Compound & Symmetry & Case & Method & Remark & Result & experiment \\
\hline
C9H5N & P-1 & ε_biax = +1.5% in the (001) plane & HLE16 & - & calculated minimum direct band gap 3.163 eV & - \\
HfMnIrGe & F-43m & - & r2SCAN & - & calculated minimum direct band gap 0.487 eV & - \\
Ca3V2O8 & C2/m & under uniaxial strain of -0.75% in the [010] direction & r2SCAN+rVV10 & - & calculated minimum direct band gap 3.996 eV & unstrained Ca3V2O8 (R3c): optical gap 3.5 eV (fundamental absorption boundary, optical absorption) \\
TeAsCl & P3m1 & - & DD-PBE0 & - & calculated minimum direct band gap 1.590 eV & - \\
chalcopyrite CuGaS2 & - & +1.5% uniaxial deformation along [100], cell otherwise fixed & LDA & - & calculated minimum direct band gap 0.945 eV & unstrained CuGaS2 (chalcopyrite, I-42d): band gap 2.43 eV \\
Hg2Mg4S3Se3 & P3m1 & - & TASK & - & calculated minimum direct band gap 1.823 eV & - \\
C4H5NO3 & P212121 & at a pressure of 3 GPa & HSE06+D3 & - & calculated minimum direct band gap 5.713 eV & - \\
RbTlSc2Te4 & P-6m2 & - & HSE06 & - & calculated minimum direct band gap 1.965 eV; Hill-averaged shear modulus G_H 19.49 GPa; VRH Young's modulus 48.91 GPa; C11 58.04 GPa; C12 20.53 GPa; C13 20.20 GPa & - \\
Pd2PtZn2O8 & C2/m & - & PBEsol & - & calculated minimum direct band gap 1.063 eV & - \\
ordered Sn2PbS0.5Te2.5 & P3m1 & +3% uniaxial deformation along [11-20], cell otherwise fixed & LDA & - & calculated minimum direct band gap 0.371 eV & - \\
WMo2Se6 & P-6m2 & ε_biax = +1.5% in the (0001) plane & GFN1-xTB (tight binding) & doubtful: it relaxed to a cell whose proportions differ from the given one's by over 8% & calculated minimum direct band gap 1.077 eV & - \\
ordered Cs0.75Rb0.25I & Im-3m & - & HSE06@PBE & - & calculated minimum direct band gap 4.517 eV & - \\
InSeBr & P63mc & - & GW (G₀W₀@LDA) & - & calculated minimum direct band gap 2.453 eV & - \\
C22H14N2 & P21/c & - & r2SCAN0 & - & calculated minimum direct band gap 3.696 eV & - \\
K2GeF6 & P-3m1 & +2.4% biaxial strain in the (0001) plane, other dimensions held & HSE06@PBE & - & calculated minimum direct band gap 8.323 eV & - \\
ordered Zr0.5Ti0.5PdSi & R3m & ε_biax = +1.6% in the (11-20) plane & HSE06 & - & calculated minimum direct band gap 1.603 eV; 50th-percentile optical transition energy 3.449 eV; strain energy 7.052 meV per atom; half-trace of the in-plane stress tensor (compression negative) 4.127 GPa & - \\
ordered BiOCl0.5Br0.5 & - & sheet, biaxially strained in plane by -1% & LDA & - & calculated minimum direct band gap 3.092 eV & - \\
RbSrSb & P63/mmc & - & SCAN+rVV10 & - & calculated minimum direct band gap 1.049 eV & - \\
KLiMg3O4 & Cm & - & evGW@r2SCAN & - & calculated minimum direct band gap 6.777 eV & - \\
La2Mo4O15 & P21/c & ε_biax = +1% in the (001) plane & r2SCAN0+SOC & - & calculated minimum direct band gap 5.766 eV & - \\
ordered Si0.5Ge2.5N4 & Pm & sheared by +5.4% between the [001] and [010] axes & LDA & - & calculated minimum direct band gap 2.669 eV & - \\
Ga2Al2BAs5 & R3m & under uniaxial strain of -3.6% in the [0001] direction & HSE06 & - & calculated minimum direct band gap 0.860 eV; strain energy 14.44 meV per atom; σ (uniaxial, tension positive) -6.064 GPa & - \\
PbSnSe2 & Amm2 & under uniaxial strain of +2% in the [010] direction & LDA & - & calculated minimum direct band gap 0.445 eV & - \\
chalcopyrite CuInS2 & I-42d & at a pressure of 6 GPa & WC & - & calculated minimum direct band gap 0.210 eV & CuInS2 (chalcopyrite, I-42d) at ambient pressure: band gap 1.55 eV \\
Na5NpO6 & C2/m & (100) plane strained biaxially by +2.25%, remaining dimensions unchanged & DD-RSH-CAM & - & calculated minimum direct band gap 5.659 eV & - \\
SnPb4S2Te3 & I4mm & -0.8% biaxial strain in the (001) plane & HSE06 & - & calculated minimum direct band gap 0.271 eV; strain energy 0.836 meV per atom; half-trace of the in-plane stress tensor (compression negative) -1.036 GPa & - \\
C10H6O6 & C2/c & at a pressure of 1.5 GPa & HSE06+D3(BJ) & - & calculated minimum direct band gap 3.157 eV & - \\
MgAg2ZrSe4 & I-4 & - & M06-SX & - & calculated minimum direct band gap 3.434 eV; hole effective mass m_h* harmonically averaged over directions 1.073 m0 & - \\
ordered Mg0.5Zn0.5S0.75Se0.25 & Cmm2 & - & GAM & - & calculated minimum direct band gap 2.554 eV & - \\
C10H6Br2N4 & P-1 & - & r2SCAN+D4 & - & calculated minimum direct band gap 1.820 eV & - \\
Mg2Hg3ZnS6 & P3m1 & at a pressure of 1 GPa & EV93 & - & calculated minimum direct band gap 1.108 eV & - \\
HfSi3C4 & Amm2 & - & r2SCAN & - & calculated minimum direct band gap 1.951 eV & - \\